DFT results

We ran SevenNet-l3i5 (machine-learned potential) on Sn8S2Se3Te3 [Pmm2] and found that its frequency of the lowest Γ-point optical mode (negative values denote imaginary frequencies) is -84.97 cm^-1. When a sheet of InSbSeTe2 is calculated with PET-OMAD-S (machine-learned potential), the ΔE_f is -0.23 eV atom⁻¹. When Sn5Pb3O8 [P4mm, no. 99] is calculated with DFT-r2SCAN (remark: doubtful: it includes the strain energy of another functional's geometry), the ΔE_f is -1.30 eV atom⁻¹. When LiBiO2 [R-3m, no. 166] is calculated with DFT-PBE, the cell volume per atom is 13.8 Å³/atom. Experiment gives LiBiO2 (Ibam) a volume of 14.51 Å³/atom (diffraction).